{"formula": "rhombohedral Tl6ZnCs6Ge6", "sg": "R-3m, no. 166", "xc": "HSE06", "calculated band gap [eV]": 0.77}
{"formula": "Mg2TiO3", "sg": "P-1", "xc": "r²SCAN", "volume [Å³ per atom]": 9.8}
{"formula": "orthorhombic AlK6As2", "sg": "Ibam, no. 72", "xc": "r²SCAN", "volume [Å³ per atom]": 48.7}
{"formula": "tetragonal TaAlCa2N4", "sg": "I-4, no. 82", "xc": "HSE06", "calculated band gap [eV]": 4.33}
{"formula": "PrB2C2", "sg": "P4/mbm", "case": "(112) surface", "xc": "r²SCAN", "work function [eV]": 2.38}
{"formula": "orthorhombic potassium cuprate(III)", "sg": "Cmcm, no. 63", "xc": "r²SCAN+U", "energy of formation [eV per atom]": -1.14}
{"formula": "fluorite-type copper dialuminide", "case": "spin-orbit: if heavy", "xc": "phonons alone in r²SCAN, at 300 K", "phonon-limited resistivity at 300 K [μΩ cm]": 4.02, "mean free path of electrons at 300 K in r2SCAN, with any correction for spin-orbit coupling [nm]": 24.0, "lab value": "CuAl2 (I4/mcm): resistivity = 6.5 μΩ cm (295 K)"}
{"formula": "triclinic Nb3CuO8", "sg": "P-1, no. 2", "case": "temperature: 300", "xc": "Boltzmann equation in r²SCAN", "mean lattice thermal conductivity at 300 K by the Boltzmann equation in r2SCAN [W/(m K)]": 5.73, "lattice thermal conductivity in its worst direction at 300 K by the Boltzmann equation in r2SCAN [W/(m K)]": 2.64, "ratio of the best direction's lattice thermal conductivity to the worst's at 300 K by the Boltzmann equation in r2SCAN": 3.02, "mean width of the phonons, as a share of their frequency, at 300 K by the Boltzmann equation in r2SCAN [%]": 2.49, "share of the lattice thermal conductivity that is tunnelling between modes at 300 K by the Boltzmann equation in r2SCAN [%]": 10.20}
{"formula": "monoclinic La3CaC6", "sg": "C2, no. 5", "xc": "r²SCAN", "volume [Å³ per atom]": 16.9}
{"formula": "cubic Fe2MnV", "sg": "Fm-3m, no. 225", "xc": "r²SCAN", "density [g/cm³]": 7.33, "energy above competing phases [meV/atom]": 114, "cohesive energy [eV/atom]": 4.31, "states at Fermi level [per eV per atom]": 0.73}
{"formula": "AgIn2SbTe2", "sg": "I-4m2", "xc": "r²SCAN+rVV10", "lattice thermal conductivity along a at 300 K by the Boltzmann equation in r2SCAN [W/(m K)]": 2.50, "lattice thermal conductivity along b at 300 K by the Boltzmann equation in r2SCAN [W/(m K)]": 2.50, "lattice thermal conductivity along c at 300 K by the Boltzmann equation in r2SCAN [W/(m K)]": 1.55, "free path beyond which half of the heat is carried at 300 K by the Boltzmann equation in r2SCAN [nm]": 33.1, "mean lattice thermal conductivity with one isotope of each element at 300 K by the Boltzmann equation in r2SCAN [W/(m K)]": 2.19, "share of the heat-carrying phonons' scattering that is by four-phonon collisions at 300 K by the Boltzmann equation in r2SCAN [%]": 31.5}
{"formula": "Zn2Sn2SbAs3", "sg": "C2", "xc": "Boltzmann equation in r²SCAN+rVV10", "share of the lattice thermal conductivity that is tunnelling between modes at 300 K by the Boltzmann equation in r2SCAN [%]": 0.82, "ratio of the best direction's lattice thermal conductivity to the worst's at 300 K by the Boltzmann equation in r2SCAN": 1.08, "lattice thermal conductivity in its worst direction at 300 K by the Boltzmann equation in r2SCAN [W/(m K)]": 12.46, "mean width of the phonons, as a share of their frequency, at 300 K by the Boltzmann equation in r2SCAN [%]": 1.04, "mean lattice thermal conductivity in r2SCAN with dispersion forces at 300 K [W/(m K)]": 13.0}
{"formula": "Ag3Au3Nb2Te8", "sg": "R3m", "case": "temperature: 300, bands: hse06, carriers: holes, doping: 19", "xc": "perturbation theory (r²SCAN)", "electronic permittivity, as AMSET was given it": 8.6}
{"formula": "Ag2CdSnSe4", "sg": "Pc", "xc": "strained cells' stresses (r²SCAN)", "longitudinal modulus, as AMSET was given it [GPa]": 65}
{"formula": "rhombohedral SnRu4Nb2Mg", "sg": "R-3m, no. 166", "xc": "r²SCAN", "density [g/cm³]": 9.80, "energy above competing phases [meV/atom]": -94, "cohesive energy [eV/atom]": 5.78}
{"formula": "orthorhombic WCuAgTe4", "sg": "I222, no. 23", "case": "temperature: 600, bands: hse06, carriers: holes, doping: 19", "xc": "r²SCAN's bands fitted to HSE06's (with spin-orbit coupling)", "band gap of the bands used, in HSE06 with spin-orbit coupling [eV]": 0.96}
{"formula": "hexagonal NaCs2S", "sg": "P63/mmc, no. 194", "case": "spin-orbit: if heavy", "xc": "phonons alone in r²SCAN, at 300 K", "phonon-limited resistivity at 300 K in r2SCAN, with any correction for spin-orbit coupling [μΩ cm]": 13.74, "mean free path of electrons at 300 K in r2SCAN, with any correction for spin-orbit coupling [nm]": 37.8}
{"formula": "(100)-oriented monoclinic BiSr8Sb3Se2 surface", "sg": "C2, no. 5", "case": "another cut", "xc": "r²SCAN+rVV10", "remark": "may be polar", "surface energy [J/m²]": 0.94}
{"formula": "monoclinic Sc5Si2S3", "sg": "C2/m, no. 12", "xc": "r²SCAN", "bulk modulus [GPa]": 92}
{"formula": "uzonite (tetraarsenic pentasulfide)", "case": "(010) face", "xc": "r²SCAN+rVV10", "surface energy [J/m²]": 0.21}
{"formula": "Y5Ge2Te2", "sg": "Cmce", "xc": "r²SCAN+rVV10", "remark": "the magnetic order is undecided", "net moment [μB per atom]": 0.06}
{"formula": "(331)-oriented cubic Rh2MnO4 surface", "sg": "Fd-3m, no. 227", "xc": "r²SCAN+U", "surface energy [J/m²]": 1.80}
{"formula": "tetragonal BeGeB2N4", "sg": "I-42m, no. 121", "case": "temperature: 300", "xc": "Boltzmann equation in r²SCAN", "mean lattice thermal conductivity at 300 K by the Boltzmann equation in r2SCAN [W/(m K)]": 116.04, "lattice thermal conductivity in r2SCAN at 300 K in the worst direction [W/(m K)]": 112, "ratio of the best direction's lattice thermal conductivity to the worst's at 300 K by the Boltzmann equation in r2SCAN": 1.10, "mean width of the phonons, as a share of their frequency, at 300 K by the Boltzmann equation in r2SCAN [%]": 0.21, "share of the lattice thermal conductivity that is tunnelling between modes at 300 K by the Boltzmann equation in r2SCAN [%]": 0.31}
{"formula": "WRuOs", "sg": "Cmcm", "case": "(010) surface", "xc": "r²SCAN", "work function [eV]": 4.96}